Simulation summary

TiNiSb (F-43m)
functional: MACE-MPA-0 (machine-learned potential)
atomic volume: 17 Å^3/atom
experimental value: volume = 16.87 Å³/atom (diffraction)

MgIn3 (P4/mmm), started as P4/mmm
functional: SevenNet-l3i5 (machine-learned potential)
heat of formation: 0.0 eV atom⁻¹

Ba2SnPbO6 (P4/mmm)
functional: DFT-PBE
atomic volume: 16 Å^3/atom

Mo3CrN4 (P-3m1), +1.6% uniaxial deformation along [1-100], cell otherwise fixed
functional: PBE+rVV10L
calculated E_gap: 0.0 eV